Experimentally, MgTiO3 (R-3) has a volume of 10.25 Å³/atom (diffraction). Calculations on ilmenite-type magnesium titanium trioxide with WC yield a cell volume per atom of 10 Å³ per atom.

With PBEsol, we obtain for tetragonal Ba2RuTaO6 in No. 123 a N(E) within ~0.2 eV of EF of 0.311 states/eV per atom, a spin polarization near the Fermi level of -25.67 %, a Voigt–Reuss–Hill shear modulus of 99.19 GPa, a Hill-averaged Young's modulus of 252.1 GPa, an elastic tensor component C11 of 336.1 GPa and an elastic tensor component C12 of 130.5 GPa.

Experiment gives NbS2 (3-layer polytype, R3m) a highest zone-centre phonon of 450 cm⁻¹ (Raman spectroscopy). With PBE+D3(BJ), we obtain for trigonal niobium(IV) sulfide in No. 164 (remark: without LO-TO splitting) a top zone-centre optical mode of 406 cm-1.

Calculations on Sn3Ge3N8 in R3 with HSE06 yield a calculated band-gap energy of 1.7 eV.

Calculations on Ba2ZrRuO6 in Fm-3m with SevenNet-l3i5 (machine-learned potential) yield a Voigt–Reuss–Hill shear modulus of 77.76 GPa, a Hill-averaged Young's modulus of 200.0 GPa, an elastic tensor component C11 of 283.8 GPa, an elastic tensor component C12 of 91.93 GPa, an elastic tensor component C44 of 67.54 GPa and a Poisson's ratio (Hill) of 0.286.

Calculations on a sheet of SnGeS2Se2 (+2% uniaxial strain along a shortest lattice vector) with r2SCAN yield an E(ε) − E(0) of 3.017 meV atom⁻¹ and a 2D uniaxial stress σ (positive in tension) of 1.288 N/m.

Calculations on hexagonal AgSn2AsBr2 in No. 187 with PW91 yield a calculated band-gap energy of 0.0 eV.

Calculations on tetragonal BAlN2 in No. 115 (biaxially strained by -1.5% in the (001) plane) with PET-OMAD-S (machine-learned potential) yield an E(ε) − E(0) of 5.627 meV atom⁻¹ and an average in-plane stress (σxx + σyy)/2 (tensile > 0) of -7.703 GPa.

In the lab, NaCl (Fm-3m) shows a volume of 22.19 Å³/atom (diffraction). Calculations on rocksalt common salt in No. 225 with r²SCAN+rVV10 yield a cell volume per atom of 21 Å³ per atom.

Experiment gives Hg2I2 (I4/mmm) a formation enthalpy of -121.34 kJ/mol, or -0.3144 eV/atom (298 K). Calculations on cubic dimercury diiodide in No. 225 with LDA (remark: doubtful: it includes the strain energy of another functional's geometry) yield a formation energy of -0.3 eV atom⁻¹.

Calculations on K4PCl in P-6m2 with PBEsol yield a formation energy of -0.7 eV atom⁻¹.

Calculations on orthorhombic ordered Ge0.25Si0.75O2 in No. 65 (biaxially strained by +3% in the (010) plane) with LDA yield a calculated minimum direct band gap of 2.811 eV.

With PBE, we obtain for hexagonal Ru2Cu3Al3 in No. 187 a cell volume per atom of 15 Å³ per atom.

Calculations on monoclinic ordered In0.75Sc0.25N in No. 6 with SevenNet-0 (machine-learned potential) yield a formation energy of -0.4 eV atom⁻¹.

With PET-OMat-S (machine-learned potential), we obtain for trigonal SrMg2Bi2 in No. 164 (fixed CaMg2Bi2 cell) a bulk modulus K of 44 GPa.

With HSE06, we obtain for SnSiO4 in Cmmm (-0.5% biaxial strain in the (001) plane) a calculated minimum direct band gap of 4.111 eV.

Calculations on hexagonal LaYH6O6 in No. 174 (biaxially strained by +2.4% in the (0001) plane) with MS2 yield a cell volume per atom of 10 Å³ per atom.

With PET-OMat-S (machine-learned potential), we obtain for HfVTiN3 in P3m1 a Voigt–Reuss–Hill shear modulus of 137.2 GPa, a Hill-averaged Young's modulus of 345.3 GPa, an elastic tensor component C11 of 390.4 GPa, an elastic tensor component C12 of 133.0 GPa, an elastic tensor component C13 of 171.4 GPa and an elastic tensor component C33 of 414.3 GPa.

With PBE, we obtain for tetragonal diplatinum silicide in No. 139 (+1% biaxial (001) strain at constant perpendicular cell length) (remark: without LO-TO splitting) a top zone-centre optical mode of 315 cm-1.

Calculations on rhombohedral Li2Ag3FeF8 in No. 166 with PBE+U yield a magnetization M of 0.4 Bohr magnetons per atom.

Calculations on Sc3Ga5BAl3N12 in P31m (-1% biaxial strain in the (10-10) plane) with SCAN yield a calculated minimum direct band gap of 2.639 eV.

Calculations on monoclinic Cd3SiGe2N6 in No. 12 (fixed Zn3SiGe2N6 cell) with revTPSS (remark: doubtful) yield a directionally averaged hole effective mass (harmonic mean) of 0.579 m_0.

With PBEsol, we obtain for NaLi2S3 in Amm2 a calculated band-gap energy of 0.2 eV.

With PET-OMat-S (machine-learned potential), we obtain for PdAu6Cu2Sn3 in P-3m1 (at 6 GPa) a cell volume per atom of 17 Å³ per atom.